Calculated properties

We ran HSE06 on CdGeO$_3$ perovskite(001) surface in Pnma, orthorhombic (thickness t = 10.5 Å) and found that its surface energy is 0.89 J/m2. When Si$_2$C$_3$ in Cm, monoclinic is calculated with PBEsol, the volume is 9.6 Å³/atom. When I on the Te site ($\mathrm{I_{Te}}$) (site 2 of 3) in ordered Hf$_{0.5}$Zr$_{0.5}$Se$_{0.5}$Te$_{1.5}$ in Cm, monoclinic (1-in-18 replacement) is calculated with r2SCAN+D3(BJ), the lattice constant a is 15.01 Å, the lattice constant b is 3.931 Å, the lattice constant c is 6.790 Å, the mean distance from the doped site to its 3 nearest neighbours is 3.011 Å and the change in volume per atom is 0.297 %. When a neutral vacancy on the S sublattice ($\mathrm{V_{S}}$) in Y$_2$SiS in I4$_1$/amd, tetragonal (32-site supercell) is calculated with r2SCAN+SOC, the density of states within about 0.4 eV of the Fermi level is 0.270 states/eV per atom. We ran GAM on Ba$_2$Cu$_4$Zn$_5$(001) surface in C2/m, monoclinic (thickness t = 6.2 Å) and found that its work function is 2.92 eV. We ran HISS on the (110) surface of Sr2SnO4 in Cmce (13.0 Å film) and found that its computed band gap is 4.83 eV. Measurements on bulk Sr2SnO4 (Cmce) find an optical gap of 4.6 eV (roughly, at an unstated temperature, by optical absorption). When LaAu2ZnAl2 in P-3m1 is calculated with SevenNet-l3i5 (machine-learned potential), the elastic constant C11 is 109.0 GPa, the elastic constant C12 is 77.72 GPa, the elastic constant C13 is 59.72 GPa, the elastic constant C33 is 96.39 GPa and the elastic constant C44 is 0.83 GPa. When Pd$_2$NiTe$_6$(10$\bar{1}$0) surface in P$\bar{3}$1m, trigonal (thickness t = 17.9 Å) is calculated with PBEsol, the work function is 4.72 eV.